When Ca3Na3P2Sb in P-62m (lattice parameters set to Na3Sr3P2Sb values) is calculated with DD-RSH-CAM, the computed E_g^dir is 1.148 eV.
We ran DFT-PBEsol on Ca4SiGeO8 in F222 and found that its static ε_r is 9.4.
When MgBe3S3Se in P3m1 is calculated with BLYP+U (remark: without LO-TO splitting), the maximum zone-center phonon frequency (no LO-TO splitting) is 595 cm^-1.
When delafossite AgInO2 in R-3m (+1% uniaxial strain along [11-20]) is calculated with SOGGA, the energy difference ΔE with respect to the unstrained lattice is 0.497 meV per atom and the tension-positive uniaxial stress is 1.253 GPa.
We ran optB88-vdW on Co2Y2CSi2 in C2/m (pressure: 1.5 GPa) and found that its mean density of states in a window of roughly ±0.2 eV centred on E_F is 0.624 states/eV per atom.
In experiments on Ca (Fm-3m), the band gap is 0 eV (a metal, no gap). We ran GW (G0W0 from PBEsol) on fcc Ca in Fm-3m and found that its computed energy gap is 0.00 eV.
When Au2Sb in Fm-3m is calculated with OFR2, the volume is 22.6 Å^3/atom.
When TiMgN2 in R-3m (+1% isotropic strain within the (0001) plane) is calculated with DFT-HSE06, the computed E_g^dir is 2.561 eV, the energy difference ΔE with respect to the unstrained lattice is 3.111 meV per atom and the average in-plane stress (σ_xx + σ_yy)/2 (tensile > 0) is 5.765 GPa.